DFT results

Within PBEsol, InZr3Bi5 (P6/mmm) is found to have a volume per atom of 30.3 Å³/atom.
Within PBEsol, RuAg2Cu3 (P3m1) (-1.2% (0001) biaxial strain) is found to have a volume per atom of 13.4 Å³/atom.
As measured, MgCu2SiSe4 (Pmn21) has a volume of 21.98 Å³/atom (293 K, diffraction). MgCu2SiSe4 (Pmn2_1) was studied in CHGNet 0.3.0 (machine-learned potential), where its volume per atom equals 22.5 Å³/atom.
Within PBEsol, SrCaAu2Pb2 (P-3m1) is found to have a volume per atom of 25.9 Å³/atom.